Computed values

Calculations on HgPbSeTe (P6$_{3}$mc, #186) (+2.4% biaxial strain in the (0001) plane) with GW (G0W0 from PBE) yield a calculated band-gap energy of 0.6 eV. Calculations on sodium fluoride (Fm$\bar{3}$m, #225) (on the lattice of AgF) with DFT-LDA yield a calculated band-gap energy of 5.5 eV. In experiments on unstrained NaF (Fm-3m), the band gap is 11.5 eV. Calculations on titanium cobalt nickel silicide (Ti$_{2}$CoNi$_{3}$Si$_{6}$) (Amm2, #38) (+3% uniaxial strain along [001]) with r²SCAN yield a calculated band-gap energy of 0.0 eV. With DFT-LDA, we obtain for CdSnSeTe (Pmm2, #25) a calculated band-gap energy of 0.0 eV.